DFT results

CaGe2Zn2 in I4/mmm, #139 by HSE06 => mean atomic volume 20 Å³ per atom; vs measured: volume = 19.23 Å³/atom (diffraction)
Gd2S3-type scandium(III) oxide by MACE-MPA-0 (machine-learned potential) => mean atomic volume 11 Å³ per atom; vs measured: Sc2O3 (Ia-3): volume = 11.89 Å³/atom (296 K, diffraction)
Cu3GaS4 in I-42m, #121 by LDA => mean atomic volume 17 Å³ per atom
YVS4 in P-1, #2, external pressure of 2 GPa by LDA => mean atomic volume 21 Å³ per atom